| Crystal | Space group | Case | Theory | Remark | Result | experiment |
|---|---|---|---|---|---|---|
| ordered In₀.₅Ga₀.₅N | P3m1, No. 156 | uniaxial [0001] strain of -1% | r2SCAN meta-GGA | - | length of lattice vector a 3.374 angstrom; c 5.455 angstrom; calculated density 6.563 g cm⁻³; avg. NN distance rNN 1.993 angstrom; shortest bond length from Ga to its first coordination sphere 1.919 angstrom; first-shell Ga bond distance (max.) 2.031 angstrom | - |
| Cd₃MgSSe₃ | R3m, No. 160 | (0001) biaxial strain, ε = +1% | HSE06 hybrid DFT | - | length of lattice vector a 4.308 angstrom; c 41.44 angstrom; calculated density 4.715 g cm⁻³; avg. NN distance rNN 2.596 angstrom; shortest bond length from Mg to its first coordination sphere 2.580 angstrom; first-shell Mg bond distance (max.) 2.605 angstrom | - |
| γ-Si3N4 | Fd-3m | - | r2SCAN meta-GGA | - | length of lattice vector a 7.731 angstrom; calculated density 4.033 g cm⁻³; avg. NN distance rNN 1.803 angstrom; shortest bond length from Si to its first coordination sphere 1.773 angstrom; first-shell Si bond distance (max.) 1.877 angstrom | a = 7.738 Å (cubic spinel (gamma), powder, quoted from earlier experiment), density 3.93 g/cm³ (cubic spinel, approximate, high-pressure phase metastable at ambient pressure) |
| Mn₂CoFe₃ | P4/mmm, No. 123 | at a pressure of 10 GPa | DFT (PBEsol) | doubtful | length of lattice vector a 2.407 angstrom; c 10.28 angstrom; calculated density 9.375 g cm⁻³; avg. NN distance rNN 2.407 angstrom; shortest bond length from Fe to its first coordination sphere 2.407 angstrom; first-shell Fe bond distance (max.) 2.422 angstrom | - |
| InZnAgTi | Cmm2, No. 35 | - | DFT (PBEsol) | - | length of lattice vector a 4.198 angstrom; b-axis length 4.211 angstrom; c 7.638 angstrom; calculated density 8.262 g cm⁻³; avg. NN distance rNN 2.772 angstrom; mean nearest-neighbour (NN) distance of titanium for a coordination number of 12 2.889 angstrom | - |
| Pt₁₀RhIr | I4/mmm, No. 139 | (001) biaxial strain, ε = +3% | r2SCAN meta-GGA | - | length of lattice vector a 4.034 angstrom; c 22.64 angstrom; calculated density 20.25 g cm⁻³; avg. NN distance rNN 2.751 angstrom; shortest bond length from Rh to its first coordination sphere 2.718 angstrom; first-shell Rh bond distance (max.) 2.853 angstrom | - |
| SbI₃Br₂Cl₆ | P1̄, No. 2 | at a pressure of 3 GPa | r²SCAN+D3(BJ) | - | length of lattice vector a 6.782 angstrom; b-axis length 6.741 angstrom; c 7.458 angstrom; calculated density 4.354 g cm⁻³; avg. NN distance rNN 2.460 angstrom; shortest bond length from Br to its first coordination sphere 2.491 angstrom | - |
| Zn₂Mg₂S₃Te | P3m1, No. 156 | - | HSE06 hybrid DFT | - | length of lattice vector a 4.042 angstrom; c 13.35 angstrom; calculated density 3.546 g cm⁻³; avg. NN distance rNN 2.443 angstrom; shortest bond length from S to its first coordination sphere 2.343 angstrom; first-shell S bond distance (max.) 2.456 angstrom | - |
| Tl₄CdSb₄Se | R3m, No. 160 | - | r2SCAN meta-GGA | - | length of lattice vector a 4.684 angstrom; c 56.68 angstrom; calculated density 6.919 g cm⁻³; avg. NN distance rNN 2.836 angstrom | - |
| B₂PSb | R3m, No. 160 | - | r2SCAN meta-GGA | - | length of lattice vector a 3.474 angstrom; c 34.07 angstrom; calculated density 4.878 g cm⁻³; avg. NN distance rNN 2.052 angstrom | - |
| wurtzite GaAs | P6₃mc, No. 186 | - | r2SCAN meta-GGA | - | length of lattice vector a 3.994 angstrom; c 6.587 angstrom; calculated density 5.280 g cm⁻³; avg. NN distance rNN 2.451 angstrom; mean nearest-neighbour (NN) distance of arsenic for a coordination number of 4 2.454 angstrom | a = 3.989, c = 6.564 Å (powder); GaAs (zincblende, F-43m): density 5.316 g/cm³ (300 K) |
| InMg₂ | Pmmn, No. 59 | - | DFT (PBEsol) | - | length of lattice vector a 3.366 angstrom; b-axis length 4.847 angstrom; c 8.276 angstrom; calculated density 4.020 g cm⁻³; avg. NN distance rNN 2.941 angstrom | - |